DFT results

1. cubic RbGeBr3 (space group Pm-3m): SevenNet-0 (machine-learned potential) average volume per atom 34.0 Å³ per atom [measured: RbGeBr3 (Pna21): volume 34.80 Å³/atom (diffraction)]
2. Cd5Mg3Y2 (space group No. 38): DFT (PBEsol) N(E) within ~0.2 eV of EF 0.540 states/eV per atom
3. CdMg4O6Zn (space group No. 6), biaxially strained by +0.5% in the (001) plane: DFT (r2SCAN) conduction-band effective mass 0.31 m0
4. wurtzite AsIn: DFT (PBEsol) lowest optical phonon frequency at Γ (imaginary shown as negative) 36.39 cm⁻¹
5. Al2O3 (space group No. 160), ε = +2.4% along [0001], all other strain components zero: PBE+D4 conduction-band effective mass 0.36 m0
6. Co3NiSi4 (space group No. 146), biaxially strained by +3% in the (0001) plane: DFT (PBE) N(E) within ~0.2 eV of EF 0.408 states/eV per atom, average in-plane stress (tensile positive) 10.67 GPa
7. AuTe2Tl (space group No. 119), (001) biaxial strain, ε∥ = -2.25%, ε⊥ = 0: DFT (PBEsol) (remark: without LO-TO splitting) highest optical phonon frequency at Γ 146 cm⁻¹
8. rock-salt YN (space group Fm-3m), +0.8% uniaxial strain along [110]: DFT (PBE) (remark: without LO-TO splitting) highest optical phonon frequency at Γ 185 cm⁻¹
9. S5Se3Ti4 (space group No. 156), P3m1-type order, 10% pairs of dissimilar atoms: PBE+D3(BJ) N(E) within ~0.4 eV of EF 0.406 states/eV per atom, energy relative to the P3m1 ordering with 25% unlike pairs 0.372 meV/atom
10. BBiO4 (space group No. 82): DFT (PBEsol) theoretical direct band gap 1.307 eV
11. Al3B4N8Sc (space group No. 6): DFT (PBEsol) average volume per atom 8.7 Å³ per atom
12. CoPtW6 (space group No. 200): PET-OMat-S (machine-learned potential) enthalpy of formation 0.11 eV per atom